DFT results

W2NbGe2 [P4/mbm, No. 127] was studied in AM05 (remark: doubtful: it includes the strain energy of another functional's geometry), where its formation energy equals 0.09 eV per atom.
Within PBEsol+DMFT, Co5Ga3 [Cmmm, No. 65] is found to have a largest lasting moment of a d shell in the paramagnet of 1.623 μB, a largest instantaneous moment of a d shell of 1.868 μB and a mass enhancement of the quasiparticles of 4.872.
SrZrP2O8 [P-3m1] was studied in MACE-MPA-0+D3(BJ) (machine-learned potential), where its shear modulus (Hill average) equals 34.69 GPa, its Young's modulus (Hill average) equals 89.07 GPa, its elastic constant C11 equals 152.4 GPa, its elastic constant C12 equals 87.92 GPa, its elastic constant C13 equals 29.93 GPa and its elastic constant C33 equals 79.43 GPa.
Within HSE06, RbK2Cu3P2 [R-3m] (+2.25% uniaxial strain along [11-20], other dimensions held) is found to have a calculated smallest direct gap of 2.057 eV, an energy relative to the unstrained cell of 1.578 meV/atom and a uniaxial stress, positive in tension of 0.891 GPa.
Within r²SCAN, ordered Cu2HfTe2.5S0.5 [Cm, No. 8] is found to have a volume of 24.1 Å³ per atom.
Within HSE06+D3, CClN [Pmmn, No. 59] (pressure: 3 GPa) is found to have a calculated smallest direct gap of 7.270 eV.
SnCd3Se4 [I4/mmm, No. 139] (using the SnGe3Se4 cell parameters) was studied in r²SCAN, where its mean distance to the nearest neighbour equals 2.836 Å and its mean distance from the Cd site to its 6 nearest neighbours equals 2.857 Å.
Within SevenNet-0 (machine-learned potential), NbPtNi2Al4 [R3m, No. 160] (remark: without LO-TO splitting) is found to have a highest zone-center phonon of 344 cm⁻¹.
Within r²SCAN, chalcopyrite zinc tin arsenide [I-42d, No. 122] (+1.6% axial strain in the [110] direction) is found to have a volume of 25.5 Å³ per atom. Measurements on unstrained ZnSnAs2 (I-42d) find a volume of 25.04 Å³/atom (diffraction).
MgNi2Te3 [P6322] (+1.6% biaxial strain in the (0001) plane, other dimensions held) was studied in PET-OMat-S (machine-learned potential), where its energy relative to the unstrained cell equals 5.579 meV/atom and its mean in-plane stress, positive in tension equals 2.542 GPa.
TiVO3 [R3c, No. 161] was studied in r²SCAN (remark: not the ground state), where its formation energy equals -3.00 eV per atom.
Within TASK, beta-BBO (barium borate) (-2% axial strain in the [0001] direction) is found to have a calculated band gap of 7.57 eV. In the lab, unstrained BaB2O4 (R3c) shows a band gap of 6.2 eV (direct).